DFT results

PET-MAD-S 1.6 (machine-learned potential) gives CuSrAsF (P4/nmm) (remark: without LO-TO splitting) a top optical phonon of 314 cm⁻¹.
MACE-MPA-0 (machine-learned potential) predicts that RbVTe3 (C2221) (remark: doubtful: it relaxed to a cell whose proportions differ from the given one's by over 8%; without LO-TO splitting) has a top optical phonon of 241 cm⁻¹.
DFT-r2SCAN predicts that Li₂GeSe₃ (Imm2) ((001) biaxial strain, ε = +1%) has a lowest optical phonon at the zone centre (negative if imaginary) of 52.94 cm⁻¹.
optB86b-vdW predicts that CoRuV₆ (Pm-3) has a density of states within about 0.2 eV of the Fermi level of 0.892 states/eV per atom.
BLYP+SOC predicts that RuPt5 (Cmmm) has a density of states within about 0.2 eV of the Fermi level of 1.473 states/eV per atom.
DFT-PBEsol gives IrRuBaGe₂ (I-4m2) a lowest optical phonon at the zone centre (negative if imaginary) of 100.6 cm⁻¹, a resistivity from phonons at 300 K (in the basal plane) of 32.47 μΩ cm, a resistivity from phonons at 300 K (along c) of 12.88 μΩ cm, an electron-phonon coupling constant λ of 0.241 and an electrons' mean free path at 300 K of 10.12 nm.
DFT-HSE06 gives AlGa₃PN₃ (Pm) (remark: doubtful) an energy of formation of -0.5 eV per atom.
DFT-HSE06 predicts that MgZnO2 (P4/mmm) (3 + 3 superlattice) has a computed band gap of 3.6 eV. In the lab, MgZnO2 (alloy, P63mc) shows a band gap of 4.5 eV (film).